First-principles data

Crystal	Space group	Method	Calculated energy band gap [eV]	experiment
Al2Y2La2SrSiO12	No. 142	HSE06 hybrid DFT	5.1	-
BiCsO2	No. 15	r2SCAN+rVV10	2.6	-
YSbO3	No. 14	r2SCAN meta-GGA	2.5	-
LSAO	No. 63	DD-r2SCANH with spin-orbit coupling	5.6	-
MoTiZrO7	No. 14	r2SCAN+rVV10	2.9	-
KLaBe2Si2	P-3m1	r2SCAN meta-GGA	0.0	-
AlMgLiSi3As6	No. 4	HSEsol	1.6	-
HfPtSn	F-43m	HSE06 hybrid DFT	1.2	-
GaAg2BO4	No. 82	r2SCANh	1.8	-
CuLiSiS3	No. 9	HSE06 hybrid DFT	3.0	-
Tl2Al2W3MoO16	P3m1	HSE06 hybrid DFT	5.2	-
RbUO3	Pm-3m	HSE06 hybrid DFT	3.7	-
TcSb	P213	HSE06 hybrid DFT	1.2	-
SnTiO2F4	No. 2	HSE06 hybrid DFT	5.3	-
Li2Sr4MgZn3Ga2N8	P1	r2SCAN meta-GGA	1.8	-
monoclinic ZrO2	P21/c	G0W0 with spin-orbit coupling	5.6	band gap 5.5 eV